When a (100) slab of PdYAs (space group Pnma, orthorhombic) (13.9 Å thick film) is calculated with rev-vdW-DF2 (remark: doubtful: it includes the strain energy of another functional's geometry), the surface energy γ is 1.60 J/m^2.
We ran LDA (VWN) on AgBaSbSe<sub>3</sub> (space group P2<sub>1</sub>/m, monoclinic) and found that its calculated band gap is 0.63 eV.
When the neutral Se vacancy (site 8 of 8) in Mo<sub>2</sub>WTaSe<sub>8</sub> (space group Cm, monoclinic) (24-atom supercell) is calculated with OFR2, the density of electronic states g(E) within roughly 0.4 eV on either side of the Fermi level is 0.201 states/eV per atom.
We ran DFT (r2SCAN) on a (010) slab of β-silver gallate (3.5 Å thick film) and found that its E<sub>vac</sub> − E<sub>CBM</sub> is 4.69 eV.
We ran HSE12 on a neutral Ir vacancy in FeIrO4 (space group I41md) (24-atom cell) (remark: doubtful: a label or description may not fit the structure that was computed) and found that its net spin magnetization integrated over the cell is 1 μB and its maximum atom-resolved spin moment is 3.133 μB.
When CsCN4O2 (space group P-1) is calculated with DFT (r2SCAN), the atomic volume is 15.2 Å³ per atom. When CsCN4O2 (P-1) is measured, the volume is 15.01 Å³/atom (153 K, diffraction).
When Cu-site Ni (site 2 of 3) in eta2-CuAl (substituted fraction x = 1/15) is calculated with DFT (r2SCAN), the lattice parameter along the a axis is 11.95 Å, the unit-cell parameter b is 4.055 Å, the unit-cell edge length c is 6.831 Å, the avg. dopant–NN distance (11 neighbors) is 2.550 Å and the relative variation of the volume per atom is -0.545 %.
When PtCaGe (space group Imm2, orthorhombic) is calculated with DFT (r2SCAN), the density of electronic states g(E) within roughly 0.2 eV on either side of the Fermi level is 0.339 states/eV per atom.